DFT results

1. AlGa2B3N2P4 [Cm], -0.75% equibiaxial strain in (001): hybrid DFT (HSE06) unit cell dimension a 17.27 Å, unit-cell parameter b 3.271 Å, c lattice constant 5.813 Å, mass density 3.745 g/cm³, average nearest-neighbor distance ⟨dNN⟩ 1.862 Å, minimum first-shell distance around Al 2.201 Å
2. RhIr2Ta3Zr6 [Cmmm], +1.5% equibiaxial strain in (100): DFT (PBEsol) unit cell dimension a 4.580 Å, unit-cell parameter b 14.16 Å, c lattice constant 6.922 Å, mass density 11.67 g/cm³, average nearest-neighbor distance ⟨dNN⟩ 2.841 Å, minimum first-shell distance around Ta 2.931 Å
3. PbHfO3 (lead hafnate) [R3m]: hybrid DFT (HSE06) unit cell dimension a 5.831 Å, c lattice constant 7.244 Å, mass density 10.13 g/cm³, average nearest-neighbor distance ⟨dNN⟩ 2.104 Å, minimum first-shell distance around Pb 2.433 Å, maximum first-shell bond length around lead 2.433 Å
4. NbTa2Si [Ama2]: DFT (r2SCAN) unit cell dimension a 5.141 Å, unit-cell parameter b 7.181 Å, c lattice constant 7.182 Å, mass density 12.10 g/cm³, average nearest-neighbor distance ⟨dNN⟩ 2.607 Å, minimum first-shell distance around Nb 2.507 Å
5. SnPbSSe [R-3m]: DFT (r2SCAN) unit cell dimension a 4.240 Å, c lattice constant 41.55 Å, mass density 6.731 g/cm³, average nearest-neighbor distance ⟨dNN⟩ 2.973 Å
6. Ga3InP3Sb [P3m1], under 3 GPa: DFT (r2SCAN) unit cell dimension a 3.990 Å, c lattice constant 13.21 Å, mass density 4.910 g/cm³, average nearest-neighbor distance ⟨dNN⟩ 2.398 Å, minimum first-shell distance around In 2.486 Å, maximum first-shell bond length around indium 2.529 Å
7. Ge3Si7 [Imm2], uniaxial strain ε = -0.5% along [010]: hybrid DFT (HSE06) unit cell dimension a 3.894 Å, unit-cell parameter b 3.875 Å, c lattice constant 27.58 Å, mass density 3.307 g/cm³, average nearest-neighbor distance ⟨dNN⟩ 2.374 Å, minimum first-shell distance around Ge 2.387 Å
8. h-boron nitride [P63/mmc], under 6 GPa: r2SCAN+rVV10 unit cell dimension a 2.491 Å, c lattice constant 5.903 Å, mass density 2.598 g/cm³, average nearest-neighbor distance ⟨dNN⟩ 1.438 Å, minimum first-shell distance around N 1.438 Å, maximum first-shell bond length around nitrogen 1.438 Å [experimental value: BN (hexagonal, P63/mmc) at ambient pressure: a = 2.5, c = 6.65 Å; BN (layered, graphite-like, P63/mmc) at ambient pressure: density = 2.25 g/cm³]
9. GaIn4P3Sb2 [R3m]: DFT (r2SCAN) unit cell dimension a 4.293 Å, c lattice constant 53.11 Å, mass density 5.085 g/cm³, average nearest-neighbor distance ⟨dNN⟩ 2.588 Å, minimum first-shell distance around Sb 2.649 Å, maximum first-shell bond length around antimony 2.821 Å
10. Cd2SeTe [P-4m2]: DFT (r2SCAN) unit cell dimension a 4.494 Å, c lattice constant 6.327 Å, mass density 5.605 g/cm³, average nearest-neighbor distance ⟨dNN⟩ 2.717 Å, mean interatomic distance between cadmium and its 4 nearest neighbouring atoms 2.750 Å
11. Hg3BeS2Se2 [Fmm2], -2% equibiaxial strain in (001): hybrid DFT (HSE06) unit cell dimension a 7.980 Å, unit-cell parameter b 8.073 Å, c lattice constant 11.73 Å, mass density 7.320 g/cm³, average nearest-neighbor distance ⟨dNN⟩ 2.315 Å, minimum first-shell distance around Be 2.099 Å
12. RhNb3 [Fm-3m]: DFT (r2SCAN) unit cell dimension a 6.443 Å, mass density 9.478 g/cm³, average nearest-neighbor distance ⟨dNN⟩ 2.790 Å
13. wolframite-type zinc tungstate, uniaxial strain ε = -2.4% along [001]: DFT (r2SCAN) unit cell dimension a 4.714 Å, unit-cell parameter b 5.782 Å, c lattice constant 4.795 Å, mass density 7.961 g/cm³, average nearest-neighbor distance ⟨dNN⟩ 1.863 Å, minimum first-shell distance around W 1.789 Å [experimental value: ZnWO4 (P2/c): a = 4.698, b = 5.722, c = 4.928 Å (powder XRD, on the paper's own axes); unstrained ZnWO4 (sanmartinite, P2/c): density = 7.872 g/cm³ (X-ray density)]
14. GaNbO4 [C2/m]: DFT (r2SCAN) unit cell dimension a 12.49 Å, unit-cell parameter b 3.795 Å, c lattice constant 6.621 Å, mass density 5.040 g/cm³, average nearest-neighbor distance ⟨dNN⟩ 1.883 Å, lattice angle β of the conventional cell 107.9 deg [experimental value: a = 12.66, b = 3.792, c = 6.615 Å (diffraction, on the paper's own axes)]
15. Pb5Se4Te [Immm]: DFT (PBEsol) unit cell dimension a 4.360 Å, unit-cell parameter b 6.186 Å, c lattice constant 21.81 Å, mass density 8.353 g/cm³, average nearest-neighbor distance ⟨dNN⟩ 3.053 Å
16. PbGe3Si [Imm2], uniaxial strain ε = +1.5% along [010]: DFT (r2SCAN) unit cell dimension a 4.124 Å, unit-cell parameter b 4.200 Å, c lattice constant 29.61 Å, mass density 5.871 g/cm³, average nearest-neighbor distance ⟨dNN⟩ 2.513 Å, minimum first-shell distance around Ge 2.466 Å
17. SiBr2Cl [C2/m], at 1 GPa: HSE06+D3 unit cell dimension a 6.284 Å, unit-cell parameter b 11.29 Å, c lattice constant 7.223 Å, mass density 3.005 g/cm³, average nearest-neighbor distance ⟨dNN⟩ 2.109 Å, minimum first-shell distance around Cl 2.028 Å
18. PtNiMo2Ti8 [I4/mmm]: DFT (r2SCAN) unit cell dimension a 4.448 Å, c lattice constant 19.02 Å, mass density 7.312 g/cm³, average nearest-neighbor distance ⟨dNN⟩ 2.688 Å
19. D1a Ni4W: DFT (PBEsol) unit cell dimension a 5.668 Å, c lattice constant 3.509 Å, mass density 12.33 g/cm³, average nearest-neighbor distance ⟨dNN⟩ 2.503 Å, mean interatomic distance between tungsten and its 12 nearest neighbouring atoms 2.520 Å [experimental value: a = 5.73 Å (tI10)]
20. AlGaBaSe4 [P4/nbm], +0.75% equibiaxial strain in (001): hybrid DFT (HSE06) unit cell dimension a 8.180 Å, c lattice constant 6.223 Å, mass density 4.385 g/cm³, average nearest-neighbor distance ⟨dNN⟩ 2.551 Å, minimum first-shell distance around Al 2.398 Å, maximum first-shell bond length around aluminum 2.398 Å
21. Ni3Ba [R-3m]: DFT (PBEsol) unit cell dimension a 4.062 Å, c lattice constant 15.68 Å, mass density 6.967 g/cm³, average nearest-neighbor distance ⟨dNN⟩ 2.477 Å
22. ZnSn2O2Cl2 [C2/m]: r2SCAN+rVV10 unit cell dimension a 11.71 Å, unit-cell parameter b 3.558 Å, c lattice constant 7.838 Å, mass density 4.992 g/cm³, average nearest-neighbor distance ⟨dNN⟩ 2.202 Å, lattice angle β of the conventional cell 124.3 deg
23. BiYMg2O6 [R3]: DFT (r2SCAN) unit cell dimension a 5.405 Å, c lattice constant 14.45 Å, mass density 6.027 g/cm³, average nearest-neighbor distance ⟨dNN⟩ 2.071 Å
24. Mn2CoSn [F-43m], +1% biaxial strain in the (111) plane: DFT (r2SCAN) unit cell dimension a 6.232 Å, mass density 7.893 g/cm³, average nearest-neighbor distance ⟨dNN⟩ 2.657 Å, minimum first-shell distance around Sn 2.674 Å, maximum first-shell bond length around tin 2.707 Å, perpendicular strain ε⊥ along the (111) normal -0.659 % [experimental value: unstrained Mn2CoSn (F-43m): a = 6.059 Å (polycrystal, powder XRD)]